Simulation summary

Sn3PtO8 (Immm) | r2SCAN meta-GGA | vL (polycrystal): 6.630 km s⁻¹ | polycrystalline transverse sound velocity: 3.493 km s⁻¹ | Debye temperature derived from elastic moduli: 509.9 K
Sr3SeTe2 (C2/m) | HSE03 | calculated E_gap: 2.33 eV
SbSeCl (P3m1) | PBE0 | calculated lowest direct band-gap energy E_dir: 1.982 eV
W2GeSi3 (Cm) | r2SCAN+SOC | near-Fermi-level density of states (DOS, window half-width ≈ 0.2 eV): 0.082 states/eV per atom
gamma-GaSe (R3m), uniaxial strain ∥ [11-20]: +0.8% | BEEF-vdW | cell volume per atom: 27.4 Å³ per atom [experiment: unstrained GaSe (P63/mmc): volume = 24.13 Å³/atom (diffraction)]
Cd2PbS2Te (I-4m2) | AK13 | effective mass of electrons: 0.72 m_e
Zr3Ti3Ge2As (P-62m) | BLYP | near-Fermi-level density of states (DOS, window half-width ≈ 0.2 eV): 0.408 states/eV per atom
PoAlGaO4 (I-4m2) | r2SCAN+D4 | static εr: 8.3